Calculated properties

According to r²SCAN+rVV10, marshite (copper iodide) has a mean atomic volume of 27 Å³ per atom. In experiments on it, the volume is 29.08 Å³/atom (diffraction).
According to r²SCAN+rVV10, Rh2Ru2Te3I2 [R3m] has a mean atomic volume of 23 Å³ per atom.
According to r2SCAN, hR6-calcium disilicide has a mean atomic volume of 22 Å³ per atom. Experimentally, CaSi2 (P-3m1) has a volume of 22.25 Å³/atom (diffraction).
According to r2SCAN, PaO5P [#15] has a mean atomic volume of 16 Å³ per atom.
According to r2SCAN, YBiV2O8 [I-4m2] has a mean atomic volume of 14 Å³ per atom.
According to r²SCAN+rVV10, thallium silver gold telluride (TlAg2AuTe2) [#12] has a mean atomic volume of 26 Å³ per atom.
At the r²SCAN+rVV10 level, Th4LiSb2Te3 [#166] shows a mean atomic volume of 31 Å³ per atom.
At the r2SCAN level, Sr3PO4N [#9] shows a mean atomic volume of 14 Å³ per atom.
At the r2SCAN level, double perovskite strontium yttrium tantalate shows a mean atomic volume of 14 Å³ per atom. When Sr2YTaO6 (P21/c) is measured, the volume is 14.04 Å³/atom (293 K, diffraction).
At the r²SCAN+rVV10 level, rock-salt LaO [Fm-3m] shows a mean atomic volume of 17 Å³ per atom.
According to r2SCAN, the Hf-Pt compound HfPt2 [#62] has a mean atomic volume of 17 Å³ per atom.
At the r2SCAN level, Ba5Nb2O10 [Pm] shows a mean atomic volume of 17 Å³ per atom.
According to r2SCAN, molybdenum rhenium phosphide (MoReP) [#62] has a mean atomic volume of 14 Å³ per atom.
At the r²SCAN+rVV10 level, InTlO2Br2 [#13] shows a mean atomic volume of 22 Å³ per atom.
According to r²SCAN+rVV10, beryllium tungsten sulfide (BeW2S7) [#5] has a mean atomic volume of 27 Å³ per atom.
At the HSE06+D3 level, stannite-type SnCdCu2Te4 shows a mean atomic volume of 29 Å³ per atom.
According to PBE, the Cu-Be compound Cu2Be [#140] has a mean atomic volume of 11 Å³ per atom.
At the BEEF-vdW level, sodium cuprate(III) [#63] shows a mean atomic volume of 14 Å³ per atom. Experiment gives NaCuO2 (C2/m) a volume of 11.44 Å³/atom (diffraction).
At the r2SCAN level, gallium telluride [#194] shows a mean atomic volume of 32 Å³ per atom. Measurements on GaTe (C2/m) find a volume of 29.94 Å³/atom (diffraction).
According to r2SCAN, the Ni-Ti-Al compound Ni2TiAl [#225] has a mean atomic volume of 12 Å³ per atom.
According to r2SCAN, tantalum oxynitride [#62] has a mean atomic volume of 9 Å³ per atom. In experiments on TaON (P21/c), the volume is 10.76 Å³/atom (diffraction).
According to r2SCAN, the Au-Ga compound Au5Ga [#193] has a mean atomic volume of 17 Å³ per atom.
According to r²SCAN+rVV10, the Li-Hf compound LiHf2 [#164] has a mean atomic volume of 22 Å³ per atom.
According to r²SCAN+D4, HgZnPo2O6 [R3] has a mean atomic volume of 14 Å³ per atom.